DFT results

| compound | space group | theory | cell volume per atom [Å³/atom] | observed |
|---|---|---|---|---|
| chalcopyrite CuInSe2 | I-42d | CHGNet 0.3.0 (machine-learned potential) | 25 | volume 24.24 Å³/atom (diffraction) |
| ScNbS4 | P2/m, no. 10 | optB88-vdW | 21 | - |
| K4Na4Si3GeAs8 | C2, no. 5 | DFT (PBE) | 28 | - |
| Sn2GeSeTe2 | P3m1 | DFT (PBEsol) | 28 | - |
| TiMo2 | Fmmm, no. 69 | EAM (force field) | 16 | - |
| MgSn3O4 | Pmm2, no. 25 | SevenNet-l3i5+D3(BJ) (machine-learned potential) | 17 | - |
| gamma-AgI | - | DFT (PBEsol) | 34 | volume 34.31 Å³/atom (diffraction) |
| Si5C3Sn2 | Imm2, no. 44 | DFT (PBEsol) | 16 | - |
| Cs2LiVO4 | Cmc21 | DFT (PBEsol) | 18 | volume 19.02 Å³/atom (diffraction) |
| LaYAl2O6 | R32, no. 155 | LAK | 11 | - |
| TiSSe | R3m, no. 160 | PBE+D3(BJ) | 19 | - |
| YScF6 | C2, no. 5 | DFT (PBEsol) | 18 | - |